DFT results

Crystal & Space group & Case & Theory & Remark & Result & experimental value \\
\hline
ordered ZnS0.25Se0.5Te0.25 & Pm, #6 & - & PET-OMat-S+D3(BJ) (machine-learned potential) & - & Voigt–Reuss–Hill shear modulus 26.00 GPa; Hill Young's modulus EH 68.35 GPa & - \\
cubic spinel dicadmium stannate & - & - & PBE & - & Voigt–Reuss–Hill shear modulus 35.41 GPa; Hill Young's modulus EH 97.06 GPa; total energy with respect to the Pbam structure 96.58 meV/atom; Poisson's ratio (Hill) 0.370; polycrystalline longitudinal elastic wave velocity vl 5.081 km/s; polycrystalline transverse sound velocity 2.305 km/s & - \\
ZnO (zinc monoxide) & R-3m, #166 & in the NiO lattice & rigid-ion Morse (force field) & - & Voigt–Reuss–Hill shear modulus 107.1 GPa; Hill Young's modulus EH 266.9 GPa; Poisson's ratio (Hill) 0.246; polycrystalline longitudinal elastic wave velocity vl 6.577 km/s; polycrystalline transverse sound velocity 3.817 km/s; Debye temperature from elastic constants 602.0 K & unstrained ZnO (P63mc): Young's modulus = 116 GPa (ceramic, 298 K, 1.8% porosity), Poisson's ratio = 0.36 (polycrystal, 298 K), longitudinal speed of sound = 6.33 km/s, Debye temperature = 419 K (298 K, from elastic constants, sound velocities); unstrained ZnO (wurtzite, P63mc): transverse speed of sound = 2945 m/s, or 2.945 km/s; unstrained ZnO (zincite, P63mc): shear modulus = 44.2 GPa (polycrystal, 298 K, 99% dense, ultrasonic interferometry) \\
L21 Ni2CuSn & - & - & MACE-MPA-0 (machine-learned potential) & - & Voigt–Reuss–Hill shear modulus 27.98 GPa; Hill Young's modulus EH 79.10 GPa; elastic tensor component C11 153.3 GPa; elastic tensor component C12 152.3 GPa; elastic tensor component C44 90.66 GPa; Poisson's ratio (Hill) 0.414 & - \\
antifluorite dimagnesium stannide & Fm-3m, #225 & - & PBE & doubtful & Voigt–Reuss–Hill shear modulus 28.61 GPa; Hill Young's modulus EH 69.35 GPa; elastic tensor component C11 70.51 GPa; elastic tensor component C12 24.96 GPa; elastic tensor component C44 33.32 GPa; Poisson's ratio (Hill) 0.212 & shear modulus = 34.2 GPa (Voigt average from measured stiffnesses), C11 = 82.4 GPa (sound velocities), C12 = 20.8 GPa (sound velocities), C44 = 36.6 GPa (sound velocities) \\
rock-salt stannous selenide & Fm-3m, #225 & - & r2SCAN & - & Voigt–Reuss–Hill shear modulus 32.29 GPa; Hill Young's modulus EH 80.79 GPa; elastic tensor component C11 137.5 GPa; elastic tensor component C12 12.28 GPa; elastic tensor component C44 20.03 GPa; Poisson's ratio (Hill) 0.251 & SnSe (Pnma): shear modulus = 9.7 GPa (ultrasonic pulse echo); SnSe (α, Pnma): Young's modulus = 39 GPa, Poisson's ratio = 0.22 \\
VGeO4 & Cmmm, #65 & - & SevenNet-l3i5 (machine-learned potential) & - & Voigt–Reuss–Hill shear modulus 109.6 GPa; Hill Young's modulus EH 285.1 GPa & - \\
RuSi2 & Fm-3m, #225 & - & PET-OMat-S (machine-learned potential) & - & Voigt–Reuss–Hill shear modulus 43.74 GPa; Hill Young's modulus EH 120.8 GPa; elastic tensor component C11 214.8 GPa; elastic tensor component C12 145.2 GPa; elastic tensor component C44 50.98 GPa & - \\
ordered In0.75Ga0.25N & R3m, #160 & - & CHGNet 0.3.0 (machine-learned potential) & - & Voigt–Reuss–Hill shear modulus 27.17 GPa; Hill Young's modulus EH 75.17 GPa; elastic tensor component C11 146.3 GPa; elastic tensor component C12 85.49 GPa; elastic tensor component C13 77.54 GPa; elastic tensor component C33 198.0 GPa & - \\
TaTi3Si2Ge2 & Pmmm, #47 & - & PET-OMAD-S (machine-learned potential) & - & Voigt–Reuss–Hill shear modulus 45.25 GPa; Hill Young's modulus EH 122.4 GPa; Poisson's ratio (Hill) 0.353; polycrystalline longitudinal elastic wave velocity vl 5.265 km/s; polycrystalline transverse sound velocity 2.511 km/s; Debye temperature from elastic constants 339.3 K & - \\
W2HfSi6 & C2/m, #12 & - & PET-OMat-S (machine-learned potential) & - & Voigt–Reuss–Hill shear modulus 127.2 GPa; Hill Young's modulus EH 306.3 GPa & - \\
TaSnSi8C10 & R3m, #160 & - & PET-MAD-S 1.6 (machine-learned potential) & - & Voigt–Reuss–Hill shear modulus 144.1 GPa; Hill Young's modulus EH 348.7 GPa; elastic tensor component C11 411.9 GPa; elastic tensor component C12 97.24 GPa; elastic tensor component C13 76.49 GPa; elastic tensor component C33 479.4 GPa & - \\
ordered Mg0.25Cd0.25Zn0.5O & P1, #1 & - & SevenNet-0 (machine-learned potential) & - & Voigt–Reuss–Hill shear modulus 28.75 GPa; Hill Young's modulus EH 79.10 GPa; highest Γ-point phonon frequency of the simulation cell 564.8 cm-1; relative energy vs. Pm ordering -0.118 meV/atom & - \\
Cs2AuTlI6 & P4/mmm, #123 & - & PET-OMat-S (machine-learned potential) & - & Voigt–Reuss–Hill shear modulus 3.98 GPa; Hill Young's modulus EH 10.77 GPa; elastic tensor component C11 24.86 GPa; elastic tensor component C12 10.78 GPa; elastic tensor component C13 3.96 GPa; elastic tensor component C33 23.67 GPa & - \\
ordered Cd0.2Hg0.8S & R3m, #160 & - & Stillinger-Weber (force field) & - & Voigt–Reuss–Hill shear modulus 27.21 GPa; Hill Young's modulus EH 71.90 GPa; elastic tensor component C11 105.5 GPa; elastic tensor component C12 49.66 GPa; elastic tensor component C13 45.57 GPa; elastic tensor component C33 110.8 GPa & - \\
CdHgI4 & C2/m & - & LDA & - & Voigt–Reuss–Hill shear modulus 11.10 GPa; Hill Young's modulus EH 28.93 GPa; Poisson's ratio (Hill) 0.303 & - \\
ordered PbZnS1.75Se0.25 & Cm, #8 & - & PET-OMat-S (machine-learned potential) & - & Voigt–Reuss–Hill shear modulus 16.16 GPa; Hill Young's modulus EH 43.10 GPa; Poisson's ratio (Hill) 0.334; polycrystalline longitudinal elastic wave velocity vl 3.346 km/s; polycrystalline transverse sound velocity 1.671 km/s; Debye temperature from elastic constants 190.9 K & - \\
Sr2BN2Cl & R-3m, #166 & - & PBEsol & - & Voigt–Reuss–Hill shear modulus 17.36 GPa; Hill Young's modulus EH 46.81 GPa; elastic tensor component C11 86.59 GPa; elastic tensor component C12 41.32 GPa; elastic tensor component C13 33.09 GPa & - \\
YSc3AlN5 & R3m, #160 & - & PBE & - & Voigt–Reuss–Hill shear modulus 128.3 GPa; Hill Young's modulus EH 315.1 GPa; elastic tensor component C11 369.9 GPa; elastic tensor component C12 118.0 GPa; elastic tensor component C13 86.70 GPa; elastic tensor component C33 417.1 GPa & - \\
Hf3Mo2CrN6 & P3m1, #156 & - & SevenNet-l3i5 (machine-learned potential) & not the ground state & Voigt–Reuss–Hill shear modulus 103.2 GPa; Hill Young's modulus EH 270.4 GPa; elastic tensor component C11 336.2 GPa; elastic tensor component C12 146.5 GPa; elastic tensor component C13 158.9 GPa; elastic tensor component C33 619.1 GPa & - \\
chalcopyrite cadmium tin diarsenide & I-42d, #122 & - & MACE-MPA-0 (machine-learned potential) & - & Voigt–Reuss–Hill shear modulus 14.35 GPa; Hill Young's modulus EH 39.11 GPa; elastic tensor component C11 61.61 GPa; elastic tensor component C12 43.70 GPa; elastic tensor component C13 40.72 GPa; elastic tensor component C33 55.42 GPa & Young's modulus = 75.3 GPa \\
Al3Se2S & Cm, #8 & - & PET-OMAD-S+D3(BJ) (machine-learned potential) & - & Voigt–Reuss–Hill shear modulus 21.71 GPa; Hill Young's modulus EH 54.66 GPa & - \\
Ga3B2P3Sb2 & R3m, #160 & - & PET-OMAD-S (machine-learned potential) & - & Voigt–Reuss–Hill shear modulus 39.69 GPa; Hill Young's modulus EH 102.8 GPa; elastic tensor component C11 133.1 GPa; elastic tensor component C12 56.65 GPa; elastic tensor component C13 48.00 GPa; elastic tensor component C33 184.2 GPa & - \\
ordered CsCl0.5Br0.5 & Fm-3m, #225 & - & PBEsol & - & Voigt–Reuss–Hill shear modulus 9.24 GPa; Hill Young's modulus EH 23.46 GPa; elastic tensor component C11 33.73 GPa; elastic tensor component C12 8.62 GPa; elastic tensor component C44 7.51 GPa & - \\
γ-elemental iron & - & - & MACE-MPA-0 (machine-learned potential) & not the ground state & Voigt–Reuss–Hill shear modulus 75.58 GPa; Hill Young's modulus EH 162.2 GPa; elastic tensor component C11 113.7 GPa; elastic tensor component C12 38.24 GPa; elastic tensor component C44 120.0 GPa; Poisson's ratio (Hill) 0.073 & Young's modulus = 120 GPa (austenite (fcc), 1185 K, dynamic technique), C11 = 154 GPa (fcc, 1428 K), C12 = 122 GPa (fcc, 1428 K), C44 = 77 GPa (γ (fcc), single crystal, 1428 K, adiabatic, approximate); Fe (α, Im-3m): shear modulus = 82 GPa (293 K); Fe (α, bcc, Im-3m): Poisson's ratio = 0.28 \\
Ge (germanium) & - & - & PET-OMAD-S (machine-learned potential) & - & Voigt–Reuss–Hill shear modulus 39.38 GPa; Hill Young's modulus EH 98.09 GPa; elastic tensor component C11 101.9 GPa; elastic tensor component C12 45.32 GPa; elastic tensor component C44 49.13 GPa; Poisson's ratio (Hill) 0.245 & shear modulus = 52 GPa (diamond cubic, 300 K, square root of c44(c11-c12)/2 from single-crystal constants), Young's modulus = 132 GPa, C11 = 128.35 GPa (single crystal, 298 K), C12 = 48.3 GPa (single crystal, 300 K), C44 = 67 GPa (single crystal, 293 K, ultrasonic), Poisson's ratio = 0.207 (isotropic average of measured elastic constants) \\
InAlO3 & R3c, #161 & - & MACE-MPA-0 (machine-learned potential) & - & Voigt–Reuss–Hill shear modulus 91.25 GPa; Hill Young's modulus EH 231.6 GPa; elastic tensor component C11 344.3 GPa; elastic tensor component C12 148.2 GPa; elastic tensor component C13 84.69 GPa; elastic tensor component C33 231.5 GPa & - \\
Na2LiClBr2 & P3m1, #156 & - & PET-MAD-S 1.6 (machine-learned potential) & - & Voigt–Reuss–Hill shear modulus 12.38 GPa; Hill Young's modulus EH 31.95 GPa; elastic tensor component C11 37.98 GPa; elastic tensor component C12 19.54 GPa; elastic tensor component C13 17.50 GPa; elastic tensor component C33 44.26 GPa & - \\
CsSnCl3 & Pm-3m & on the lattice of CsGeCl3 & MS2 & - & Voigt–Reuss–Hill shear modulus 15.41 GPa; Hill Young's modulus EH 41.89 GPa; elastic tensor component C11 112.0 GPa; elastic tensor component C12 18.65 GPa; elastic tensor component C44 5.67 GPa; Poisson's ratio (Hill) 0.360 & - \\
TiCoNiSi6 & P3m1, #156 & - & PET-OMat-S (machine-learned potential) & - & Voigt–Reuss–Hill shear modulus 63.94 GPa; Hill Young's modulus EH 165.8 GPa; elastic tensor component C11 211.3 GPa; elastic tensor component C12 117.6 GPa; elastic tensor component C13 79.07 GPa; elastic tensor component C33 246.2 GPa & - \\
HfSnSiGeO8 & Imm2, #44 & - & SevenNet-0 (machine-learned potential) & - & Voigt–Reuss–Hill shear modulus 111.9 GPa; Hill Young's modulus EH 286.7 GPa; Poisson's ratio (Hill) 0.281; polycrystalline longitudinal elastic wave velocity vl 7.346 km/s; polycrystalline transverse sound velocity 4.054 km/s; Debye temperature from elastic constants 610.6 K & - \\
HfZrSi3 & Cc, #9 & - & PET-OMat-S (machine-learned potential) & - & Voigt–Reuss–Hill shear modulus 55.51 GPa; Hill Young's modulus EH 146.1 GPa; Poisson's ratio (Hill) 0.316; polycrystalline longitudinal elastic wave velocity vl 5.386 km/s; polycrystalline transverse sound velocity 2.795 km/s; Debye temperature from elastic constants 365.5 K & - \\